| formula | space group | case | functional | remark | result | expt. |
|---|---|---|---|---|---|---|
| luzonite-type In0.25Ga0.75As | - | +1.2% (001) biaxial strain | DFT-r2SCAN | doubtful: it includes the strain energy of another functional's geometry | E(ε) − E(0) 0.910 meV/atom | - |
| As2SeTe2 | C2/m, no. 12 | in the unit cell of Sb2SeTe2 | PBE+D3(BJ) | - | average distance from each atom to its closest neighbor 2.640 Å; average distance from the As site to its first coordination shell 2.789 Å | - |
| ordered MgTe0.25Se0.75 | P-43m, no. 215 | - | DFT-PBEsol | - | C44 20.61 GPa | - |
| NbSi3C2Ge2 | Amm2, no. 38 | - | SCAN | - | density of states N(E) averaged over approximately E_F ± 0.2 eV 0.293 states/eV per atom | - |
| TiHf2VO8 | P2, no. 3 | - | DFT-PBEsol | - | maximum site-projected spin moment 0.935 μB | - |
| GeSi2N4 | Cc | -0.8% uniaxial strain along [100] | SevenNet-0+D3(BJ) (machine-learned potential) | - | E(ε) − E(0) 0.418 meV/atom; longitudinal stress in uniaxial tension (+) or compression (−) -1.647 GPa | - |
| simple cubic Ge | - | - | GFN1-xTB (tight binding) | - | bulk modulus K 97 GPa | Ge (4-coordinated, Fd-3m): bulk modulus 75 GPa |
| K2NiF4-type Sr2SnO4 | I4/mmm, no. 139 | +2% (001) biaxial strain | WC | - | hole conductivity effective mass (directional harmonic mean) 1.367 m_0; E(ε) − E(0) 7.941 meV/atom; mean biaxial stress (tension positive) 4.024 GPa | - |
| VPBr | - | two-dimensional crystal, in-plane strain: +2%, biaxial | DFT (LDA) | doubtful | workfunction 4.39 eV | - |
| BaFe2HfO6 | R3, no. 146 | - | DFT-HSE06 | - | theoretical smallest valence-to-conduction band gap at the same k-point 3.505 eV; maximum site-projected spin moment 4.121 μB | - |
| TaMoSe3Te | P3m1, no. 156 | -0.5% uniaxial strain parallel to [1-100] | rev-vdW-DF2 | - | density of states N(E) averaged over approximately E_F ± 0.2 eV 0.603 states/eV per atom; E(ε) − E(0) 0.284 meV/atom; longitudinal stress in uniaxial tension (+) or compression (−) -0.590 GPa | - |
| BaZnOS | Cmcm, no. 63 | - | DFT-r2SCAN | - | theoretical smallest valence-to-conduction band gap at the same k-point 2.973 eV | - |
| KGdW2O8 | C2/c | - | PBE+U | - | formation energy from the elements -2.68 eV atom⁻¹ | - |
| ordered Ga0.75Al0.25P0.5As0.5 | Cm, no. 8 | - | DFT-PBE | - | formation energy from the elements -0.42 eV atom⁻¹ | - |
| Li2GeMoO6 | R-3, no. 148 | at p = 4 GPa | optB88-vdW | - | theoretical electronic band gap 2.47 eV | - |
| beta-tridymite SiO2 | P63/mmc, no. 194 | - | PW91 | - | atomic volume 17.7 Å³/atom | volume 15.23 Å³/atom (diffraction) |
| nickeline (NiAs) | P63/mmc | - | DFT-PBE | - | ρλ figure of merit for c-axis transport 7.760 10⁻¹⁶ Ω m² | - |
| MgBr2 | P-3m1 | on the lattice of MgCl2 | PBE+D3(BJ) | - | lowest optical phonon frequency at Γ (imaginary shown as negative) 114.4 cm^-1; relative permittivity ε_r (electronic contribution, averaged over directions) 3.946 | - |
| Y2VCrO6 | P4/mmm, no. 123 | - | DFT-PBE | - | theoretical electronic band gap 0.00 eV | - |
| berlinite (AlPO4) | P3221 | -1.5% uniaxial strain along [11-20] | DFT-PBEsol | - | a-axis length 4.979 Å; c 11.04 Å; theoretical density 2.585 g/cm^3; average distance from each atom to its closest neighbor 1.569 Å; shortest P–X distance (X in the first shell) 1.533 Å; maximum first-shell bond length around phosphorus 1.537 Å | unstrained AlPO4 (berlinite (trigonal), P3121): density 2.62 g/cm³ (from lattice parameters); unstrained AlPO4 (berlinite, P3121): a = 4.942 Å (298 K, X-ray diffraction) |
| KNbO3 | Amm2, no. 38 | - | DFT-PBEsol | - | ΔE relative to P4mm -1.14 meV/atom | - |
| anatase TiO2 | - | -2% (110) biaxial strain | Buckingham (force field) | - | E(ε) − E(0) 5.909 meV/atom; mean biaxial stress (tension positive) -4.245 GPa | - |
| HfO2 | P42/nmc | +3% biaxial strain in the (001) plane | DFT-PBEsol | - | a-axis length 3.659 Å; c 5.078 Å; theoretical density 10.28 g/cm^3; average distance from each atom to its closest neighbor 2.085 Å; shortest O–X distance (X in the first shell) 2.085 Å; maximum first-shell bond length around oxygen 2.642 Å | unstrained HfO2 (phase not stated): density 10.2 g/cm³ |
| Hg2Mn3VO8 | P-1 | - | DFT-r2SCAN | - | net magnetic moment μ 1.00 Bohr magnetons per atom | - |
| hexagonal MnSb | - | - | DFT-PBE | - | atomic volume 20.4 Å³/atom | volume 21.42 Å³/atom (diffraction) |
| antifluorite K2O | Fm-3m, no. 225 | - | TASK | - | conduction-band effective mass 0.50 m_0 | - |
| Hf2ZrSnO8 | P1, no. 1 | +1.6% uniaxial strain parallel to [001] | DFT-PBEsol | - | atomic volume 11.7 Å³/atom | - |
| cubic Ag2O | Pn-3m | - | DFT-r2SCAN | - | lowest optical phonon frequency at Γ (imaginary shown as negative) 45.35 cm^-1 | - |
| ordered Zr0.5Ti0.5O2 | P-4m2, no. 115 | - | DFT-PBE | - | atomic volume 10.9 Å³/atom | - |
| Ta2NbSi6 | C222 | - | CHGNet 0.3.0 (machine-learned potential) | - | atomic volume 14.7 Å³/atom | - |
| RuCo | R-3m, no. 166 | - | DFT-PBEsol | not the ground state | net magnetic moment μ 0.28 Bohr magnetons per atom | - |
| ordered PbS0.375Se0.625 | Pm, no. 6 | +1.6% (001) biaxial strain | DFT-PBEsol | - | hole conductivity effective mass (directional harmonic mean) 0.134 m_0 | - |